formula  symmetry  system  experiment  method  remark  result
Zr3S5Te  P3m1  -  -  optPBE-vdW  -  volume per atom 24.9 Å³ per atom
Ba2MgS2Cl2  I4/mmm  -  -  DFT-PBEsol  -  lowest optical phonon frequency at Γ (imaginary shown as negative) 35.58 cm^-1; mean high-frequency relative permittivity 4.153; mean long-wavelength refractive index 2.038; birefringence Δn (ne − no) -0.064
WO2Cl2  Pmc2_1  (100)-plane biaxial strain: -2%  unstrained WO2Cl2 (Cc): band gap = 2.8 eV (UV-vis diffuse reflectance)  DFT-HSE06  -  calculated band-gap energy 2.76 eV
LiPd2Sn  Fm-3m  -  -  RPA@r2SCAN  -  formation energy per atom -0.68 eV per atom
Na2ZnHfSeS3  Cm  -  -  DFT-PBEsol  -  electron effective mass m* 0.65 m_e
TiCuZn  P4mm  -  -  HISS  -  volume per atom 14.2 Å³ per atom
Rb2LaBiTe2S2  P2/m  -  -  DFT-PBEsol  -  electron effective mass m* 0.23 m_e
1T-SnSe2  -  [11-20], [1-100] shear strain component = +4.5%  -  optB88-vdW  without LO-TO splitting  highest Γ-point phonon frequency 227 cm^-1
SnCGeSi5  Pmm2  -  -  rev-vdW-DF2  -  calculated band-gap energy 0.00 eV
BaSrAuSb  F-43m  -  -  M06-2X  -  calculated minimum direct band gap 3.154 eV
L12 Ni3Co  -  -  -  DFT (LDA)  without LO-TO splitting  highest Γ-point phonon frequency 301 cm^-1
MoP  P-6m2  +1.5% biaxial strain in the (11-20) plane  unstrained MoP (P-6m2): volume = 14.35 Å³/atom (diffraction)  HSE03  -  volume per atom 14.4 Å³ per atom
Al4GaN5  R-3m  -  -  DFT-PBEsol  -  low-frequency dielectric constant 22.3
Bi2STeI2  P3m1  -  -  DFT (LDA)  -  electron effective mass m* 0.99 m_e
Re4S4Te3Se  R3m  -  -  DFT (LDA)  -  volume per atom 20.1 Å³ per atom
NaGaGeSe4  I-4  -  -  DFT-PBEsol  -  elastic Debye temperature θD 152.3 K
Zn4InGaO7  P63/mmc  -3.6% biaxial strain in the (11-20) plane, other dimensions held  -  DFT-r2SCAN  -  average nearest-neighbor distance 1.917 Å; distance from gallium to the closest atom in its first coordination shell 1.857 Å; longest Ga bond length in the first coordination shell 1.922 Å
K4H2ClBr  P2/m  -  -  DFT-PBEsol  -  volume per atom 27.7 Å³ per atom
ordered Ba1.5Sr0.5ZnPSb  Pm  -  -  DFT-PBEsol  -  lowest optical phonon frequency at Γ (imaginary shown as negative) 45.11 cm^-1
MoCuZn  P4mm  -  -  r2SCAN+SOC  -  formation energy per atom 0.12 eV per atom
LaPdGe2Si  I4mm  (100)-plane biaxial strain: +2%  -  HISS  -  calculated band-gap energy 0.00 eV
Mg4RhAu  P4/mmm  -  -  DFT-PBEsol  -  formation energy per atom -0.40 eV per atom
ZrAlGa2  P4/mmm  on the lattice of ZrZnGa2  -  DFT-HSE06  without LO-TO splitting  highest Γ-point phonon frequency 304 cm^-1
Ba2HfTaO6  P4/mmm  -  -  DFT-r2SCAN  -  room-temperature resistivity 24.4 micro-ohm cm
Fr2NaScBr2Cl4  I4/mmm  -  -  DFT-r2SCAN  doubtful  electron effective mass m* 2.99 m_e
Ba3Sb2S4Te2  R-3m  -  -  BEEF-vdW  -  formation energy per atom -1.29 eV per atom
CuAlSTe  Cc  (001)-plane biaxial strain: +1%  -  DFT-PBEsol  without LO-TO splitting  highest Γ-point phonon frequency 407 cm^-1
Nb4S7Se  Cm  -  -  r2SCAN+D3(BJ)  -  average distance from the Nb site to its 6 nearest neighbors 2.489 Å
LiBaSb  P6_3/mmc  -  volume = 31.22 Å³/atom (293 K, diffraction)  PET-OMat-S (machine-learned potential)  -  volume per atom 32.4 Å³ per atom
RbTlCuAuI4  C2  ε_[100] = +0.5%, uniaxial  -  DFT-HSE06  -  longest Cu bond length in the first coordination shell 2.827 Å; mean lateral strain ε_lat -0.154 %
CsKPF6  P3m1  -  -  MS-PBEl  -  volume per atom 20.0 Å³ per atom
Mo4WRu  P4/mmm  -  -  DFT-PBEsol  -  formation energy per atom 0.11 eV per atom